compound & space group & system & method & remark & result & experiment \\
\hline
HfGe & #62 & - & PBEsol & - & energy of formation -0.73 eV per atom & - \\
Mg$_2$Cd$_4$ZnTe$_7$ & #160 & - & PET-MAD-S 1.6+D3(BJ) (machine-learned potential) & - & bulk modulus 40 GPa & - \\
AlB2-type vanadium diboride & - & - & BEEF-vdW & - & volume 7.8 Å³ per atom & volume = 7.93 Å³/atom (295 K, diffraction) \\
MgLu$_2$SiO$_6$ & #148 & - & r²SCAN+D3(BJ) & - & static permittivity 27.4 & - \\
MoSbBi & #139 & pressurized to 1 GPa & vdW-DF-cx & - & calculated band gap 0.00 eV & - \\
NbPt$_2$ & #71 & -0.8% biaxial strain parallel to (001) & PET-MAD-S 1.6 (machine-learned potential) & - & energy relative to the unstrained cell 2.281 meV/atom; mean in-plane stress, positive in tension -2.938 GPa & - \\
Ta$_4$NiCo & #97 & +0.5% [001] uniaxial strain & revTPSS & - & density of states within about 0.2 eV of the Fermi level 0.945 states/eV per atom & - \\
ZrSn$_2$S$_5$Se & #156 & - & r²SCAN & - & calculated smallest direct gap 1.593 eV & - \\
CsK$_2$RbAu$_2$P$_2$ & #6 & +1% biaxial strain parallel to (001) & HSE06 & - & lattice constant a 6.389 Å; lattice constant b 6.559 Å; lattice constant c 6.360 Å; density 4.921 g/cm³; mean distance to the nearest neighbour 2.918 Å; shortest distance from Rb to its first shell of neighbours 3.464 Å & - \\
CrTiCN & #160 & pressurized to 7.5 GPa & PBEsol & - & calculated band gap 0.00 eV & - \\
InAl3Bi4 & P3m1 & on the lattice of InAl3Sb4 & PBEsol+SOC & without LO-TO splitting & top optical phonon 311 cm⁻¹ & - \\
La$_2$PdSi & #38 & - & SevenNet-0 (machine-learned potential) & without LO-TO splitting & top optical phonon 211 cm⁻¹ & - \\
Zr2CrN & P-3m1 & - & HSE06 & - & energy of formation -0.77 eV per atom & - \\
PtAl4Si & P4/mmm & - & HSE06 & - & energy of formation -0.54 eV per atom & - \\
Sr$_2$CaO$_3$ & #164 & - & r²SCAN & - & energy of formation -3.07 eV per atom & - \\
YGaSe$_2$ & #6 & with the lattice vectors of LaGaSe$_2$ & PBEsol & - & calculated smallest direct gap 0.778 eV & - \\
Hf3SSe3Te2 & P3m1 & - & LDA & - & density of states within about 0.2 eV of the Fermi level 0.230 states/eV per atom & - \\
NaTaOCl4 & C2 & - & HSE06+D3(BJ) & - & volume 21.9 Å³ per atom & - \\
rubidium iodate & #31 & - & r²SCAN & - & static permittivity 7.7 & - \\
MoRu & Pmma & - & MACE-MPA-0 (machine-learned potential) & - & lowest optical phonon at the zone centre (negative if imaginary) 95.27 cm⁻¹ & - \\
EuMn$_2$P$_2$ & #164 & with the lattice vectors of EuMn$_2$As$_2$ & HSE12s & - & net moment 3.40 μB per atom & - \\
SnPb & P4/mmm & - & PET-OMAD-S (machine-learned potential) & - & shear modulus (Hill average) 9.20 GPa; Young's modulus (Hill average) 25.95 GPa; highest zone-centre vibration of the computed cell 80.94 cm⁻¹; energy of mixing from Pb and Sn in the Fm-3m structure 5.908 meV/atom; Poisson's ratio (Hill average) 0.410; longitudinal speed of sound in a polycrystal 2.508 km/s & - \\
NbNi$_4$Ga & #12 & ε$_{biax}$ = +2% in the (010) plane, all other strains zero & PBEsol & - & lowest optical phonon at the zone centre (negative if imaginary) 104.0 cm⁻¹ & - \\
CdHg3S3Se & R3m & - & GAM & - & volume 28.9 Å³ per atom & - \\
Mn$_3$HgTe$_4$ & #1 & - & r²SCAN & - & lattice constant a 4.499 Å; lattice constant b 7.396 Å; lattice constant c 7.790 Å; density 5.610 g/cm³; mean distance to the nearest neighbour 2.741 Å; shortest distance from Hg to its first shell of neighbours 2.838 Å & - \\
BaGaAlSe$_4$ & #125 & - & PET-MAD-S 1.6 (machine-learned potential) & - & shear modulus (Hill average) 17.34 GPa; Young's modulus (Hill average) 43.48 GPa; elastic constant C11 48.16 GPa; elastic constant C12 17.60 GPa; elastic constant C13 15.11 GPa; elastic constant C33 77.73 GPa & - \\
Mg$_5$PdSn & #123 & - & r²SCAN & - & volume 21.0 Å³ per atom & - \\
HfAl$_2$Si & #139 & - & PBEsol & - & density of states within about 0.2 eV of the Fermi level 0.387 states/eV per atom; mean Fermi velocity 5.905 10⁵ m/s; Drude plasma energy (mean over directions) 5.247 eV; Drude plasma energy (in the basal plane) 4.976 eV; Drude plasma energy (along c) 5.751 eV; resistivity times mean free path, ρλ (mean over directions) 12.01 10⁻¹⁶ Ω m² & - \\
LiMgTeI & #156 & - & PET-OMAD-S (machine-learned potential) & - & shear modulus (Hill average) 10.11 GPa; Young's modulus (Hill average) 26.61 GPa; elastic constant C11 39.49 GPa; elastic constant C12 17.93 GPa; elastic constant C13 13.18 GPa; elastic constant C33 48.79 GPa & - \\
Fr$_2$Ag$_3$Au$_3$S$_4$ & #2 & - & r²SCAN & - & hole mass (harmonic mean over directions) 0.561 m_e; shear modulus (Hill average) 6.30 GPa; Young's modulus (Hill average) 16.10 GPa; highest zone-centre vibration of the computed cell 345.7 cm⁻¹; Poisson's ratio (Hill average) 0.278; longitudinal speed of sound in a polycrystal 1.768 km/s & - \\
Li$_6$NCl$_3$ & #164 & - & r²SCAN & - & energy of formation -1.46 eV per atom & - \\
sodium azide & #140 & - & HISS+SOC & - & calculated band gap 5.48 eV & - \\